We ran vdW-DF3-opt2 on LaFe4Sb12 (Im-3) and found that its isotropic shear modulus is 58.7 GPa, its isotropic Young's modulus is 145 GPa, its isotropic Poisson's ratio is 0.235, its elastic constant C11 is 199 GPa, its elastic constant C12 is 37.3 GPa and its elastic constant C13 is 37.3 GPa. Experiment gives it a shear modulus of 57 GPa (skutterudite, 298 K, 99% dense), a Young's modulus of 141 GPa (skutterudite, 298 K, 99% dense) and a Poisson's ratio of 0.23 (skutterudite, 298 K, 99% dense).
When spinel cadmium indium sulfide is calculated with RPBE, the calculated band gap is 1.01 eV. In experiments on it, the band gap is 2.3 eV (thiospinel, powder, UV-vis/NIR diffuse reflectance).
We ran PBE+D3 on X2-Y2SiO5 (C2/c) and found that its lattice constant a is 14.437 Å, its lattice constant b is 6.748 Å, its lattice constant c is 10.417 Å and its cell angle β is 122.12 degrees. When it is measured, a = 14.406, b = 6.728, c = 10.421 Å (diffraction, on the paper's own axes).
When CuCd(SeO3)2 (P21/c) is calculated with optB86b-vdW, the spin moment of Cu is 0.59 μB.
We ran vdW-DF3-opt2 on monoclinic silver orthovanadate and found that its lattice constant a is 10.018 Å, its lattice constant b is 5.035 Å, its lattice constant c is 10.109 Å and its cell angle β is 115.36 degrees. As measured, it has a = 10.188, b = 4.975, c = 10.201 Å (single crystal, 153 K, single-crystal X-ray diffraction, on the paper's own axes).
We ran optB88-vdW, Reuss's bound, as under hydrostatic pressure on MnSiO3 (P21/c) and found that its bulk modulus is 72 GPa. As measured, it has a bulk modulus of 102 GPa (clinopyroxene P21/c).
When rock-salt MgS (Fm-3m) is calculated with r2SCAN0 (remark: of the electrons alone, at long wavelengths), the refractive index is 2.16 and the birefringence is 0.000. Experimentally, MgS (Fm-3m) has a refractive index of 2.271 (at 589 nm, 298 K).
We ran DD-r2SCANH with spin-orbit coupling on BaLa2In2S7 (Pbam) (geometry: r2SCAN) and found that its calculated least direct gap is 2.63 eV.
We ran optB86b-vdW on Zn4Si2O7(OH)2·H2O (Imm2) and found that its lattice constant a is 8.460 Å, its lattice constant b is 10.772 Å and its lattice constant c is 5.109 Å. As measured, it has a = 8.366, b = 10.714, c = 5.113 Å (70 K, diffraction, on the paper's own axes).
We ran B3LYP on beryllonite (sodium beryllium phosphate) and found that its electronic permittivity is 2.37.
We ran revPBE on orthorhombic Ni4B3 and found that its lattice constant a is 12.026 Å, its lattice constant b is 3.013 Å and its lattice constant c is 6.617 Å. Measurements on it find a = 11.954, b = 2.982, c = 6.568 Å (diffraction, on the paper's own axes).
When vysotskite (palladium sulfide) (P42/m) is calculated with rev-vdW-DF2, the lattice constant a is 6.473 Å and the lattice constant c is 6.644 Å. In experiments on it, a = 6.443, c = 6.623 Å (tetragonal).